First-principles data

DFT (r2SCAN) predicts that SrSnZr2O6 [P4/mmm] (remark: doubtful: it includes the strain energy of another functional's geometry) has an energy of formation of -3.06 eV per atom.

PBE+U gives Li2Eu2Hg [P4/mbm, no. 127] an energy of formation of -0.14 eV per atom.

PW91 gives Ir3Se8 [R-3] (remark: doubtful: it includes the strain energy of another functional's geometry) an energy of formation of -0.28 eV per atom.

Experimentally, LuS (Fm-3m) has a formation enthalpy of -416.6 kJ/mol, or -2.159 eV/atom (powder, 298 K, Knudsen effusion mass spectrometry with Gibbs-Duhem integration). PET-OMat-S (machine-learned potential) gives NaCl-type lutetium monosulfide an energy of formation of -1.87 eV per atom.